First-principles data

Task: estimate the LDA result for Bi$_{2}$Ge$_{2}$S$_{5}$ (No. 8).
Answer: calculated band-gap energy 0.51 eV

Task: estimate the PBEsol result for the (010) HfMoO$_{5}$ surface (No. 8) (film thickness 5.7 Å) (remark: doubtful: the cells may differ in a second way, such as a distortion that only some of them made, so their differences needn't come from the stated change).
Answer: calculated band-gap energy 2.31 eV

Task: estimate the HSE06@PBE result for the (10$\bar{1}$0) AlN surface (film thickness 13.5 Å).
Answer: calculated band-gap energy 3.91 eV
Experiment gives bulk AlN (hexagonal, P63mc) a band gap of 6.28 eV (0 K).

Task: estimate the HSE06@PBE result for Bi$_{2}$S$_{3}$ (No. 12).
Answer: calculated band-gap energy 1.36 eV
As measured, Bi2S3 (Pnma) has a band gap of 1.3 eV (direct).

Task: estimate the HSE06@PBE result for the (11-20) surface of GaAl2P3 (P3m1) (3.9 Å film).
Answer: calculated band-gap energy 2.89 eV

Q: What does HSE06 give for HfTe2 (P-3m1)?
A: The calculated band-gap energy is 0.00 eV.

Task: estimate the HSE06 result for a 2D sheet of BN (No. 187) (4-layer slab).
Answer: calculated band-gap energy 5.67 eV
In experiments on BN (P-6m2), the optical gap is 5.83 eV (film, 1 layer, UV-vis absorption).

Q: What does PBE give for In3Al2P5 (R3m)?
A: The calculated band-gap energy is 1.26 eV.
Measurements on In3Al2P5 (alloy, P63mc) find a band gap of 2.23 eV (nanostructure, 300 K, photoluminescence).

Task: estimate the GW (G0W0 from PBE) result for ordered Al$_{0.25}$Ga$_{0.75}$P (No. 215).
Answer: calculated band-gap energy 2.06 eV

Q: What does PBE give for the (110) B2 CoGa surface (film thickness 12.2 Å)?
A: The calculated band-gap energy is 0.00 eV.

Task: estimate the PBE result for the (110) Mo$_{6}$W surface (No. 12) (film thickness 13.0 Å).
Answer: calculated band-gap energy 0.00 eV

Q: What does PBEsol give for CN$_{2}$NbZr$_{2}$ (No. 8)?
A: The calculated band-gap energy is 0.00 eV.

Task: estimate the rVV10 result for ordered Al$_{0.75}$In$_{0.25}$Se (No. 1).
Answer: calculated band-gap energy 1.33 eV

Task: estimate the r2SCAN result for MgZnCd2O4 (Cmc21).
Answer: calculated band-gap energy 1.01 eV

Task: estimate the HSE06@PBE result for Br$_{6}$CdCs$_{2}$Pb (No. 123).
Answer: calculated band-gap energy 1.36 eV

Q: What does HSE06@PBE give for a sheet of SnSSe (C2/m) (3 layers)?
A: The calculated band-gap energy is 1.42 eV.
As measured, SnSSe (alloy, P-3m1) has a band gap of 1.59 eV (nanostructure, diffuse reflectance).

Q: What does PBE give for the (11$\bar{2}$0) ordered Mg$_{0.75}$Zn$_{0.25}$O surface (No. 166) (film thickness 7.6 Å)?
A: The calculated band-gap energy is 1.26 eV.

Q: What does PBEsol give for SrGe2 (P-3m1)?
A: The calculated band-gap energy is 0.00 eV.

Task: estimate the HSE06 result for the (11$\bar{2}$0) AlCdInO$_{4}$ surface (No. 160) (film thickness 6.7 Å).
Answer: calculated band-gap energy 2.65 eV

Task: estimate the revPBE result for GeO$_{6}$Te$_{2}$ (No. 14).
Answer: calculated band-gap energy 3.71 eV

Task: estimate the PBE result for the (110) Al$_{3}$IrNiRh surface (No. 99) (film thickness 4.2 Å).
Answer: calculated band-gap energy 0.00 eV

Task: estimate the WC result for HfZr$_2$NbO$_8$ (Cmm2, orthorhombic).
Answer: calculated band-gap energy 0.00 eV

Task: estimate the HSE06@PBE result for Mg$_{2}$N$_{4}$SiSn (No. 82).
Answer: calculated band-gap energy 3.23 eV

Task: estimate the PBE0 result for HfTiGeSiO8 (Pm).
Answer: calculated band-gap energy 4.34 eV

Task: estimate the r²SCANh result for GeHf$_{2}$O$_{8}$Sn (No. 6).
Answer: calculated band-gap energy 4.36 eV

Q: What does PBE give for the (001) ordered Ge$_{0.5}$Si$_{0.5}$O$_{2}$ surface (No. 4) (film thickness 14.1 Å)?
A: The calculated band-gap energy is 2.95 eV.

Q: What does PBE0@PBE give for the (001) ordered Mg$_{0.5}$Zn$_{0.5}$O surface (No. 141) (film thickness 10.6 Å)?
A: The calculated band-gap energy is 3.88 eV.
As measured, Mg0.5Zn0.5O (alloy) has a band gap of 4.5 eV (film, metastable solid solution).

Q: What does r2SCAN give for the (001) ordered Ge$_{0.25}$Si$_{0.75}$ surface (No. 12) (slab thickness 13.4 Å, H-passivated)?
A: The calculated band-gap energy is 1.22 eV.

Task: estimate the PBE+D3(BJ) result for the (11-20) surface of Hg3S2Te (P3m1) (8.5 Å film).
Answer: calculated band-gap energy 0.74 eV

Q: What does PBE give for Al$_{2}$Ga$_{2}$N$_{3}$P (No. 42)?
A: The calculated band-gap energy is 1.09 eV.

Task: estimate the GW (G0W0 from PBE) result for Ga$_{2}$InO$_{6}$Sc (No. 146).
Answer: calculated band-gap energy 4.34 eV

Task: estimate the HSEsol result for ordered K$_{0.5}$Na$_{0.5}$I (No. 166).
Answer: calculated band-gap energy 4.73 eV